DFT results

Task: estimate the PET-OMAD-S (machine-learned potential) result for Cu3Au-type Pt3In (-0.8% uniaxial strain along [110]).
Answer: mean atomic volume 16 A^3/atom
Experiment gives unstrained Pt3In (Pm-3m) a volume of 15.86 Å³/atom (diffraction).

Task: estimate the DFT (r2SCAN) result for CrWB8 (Pmn21) (at 8 GPa).
Answer: mean atomic volume 8 A^3/atom

Task: estimate the PET-OMat-S (machine-learned potential) result for Sc3Cu2Hg (P4/mmm, tetragonal).
Answer: mean atomic volume 19 A^3/atom

Q: What does MACE-MPA-0 (machine-learned potential) give for FeSi (P6/mmm, hexagonal)?
A: The mean atomic volume is 13 A^3/atom.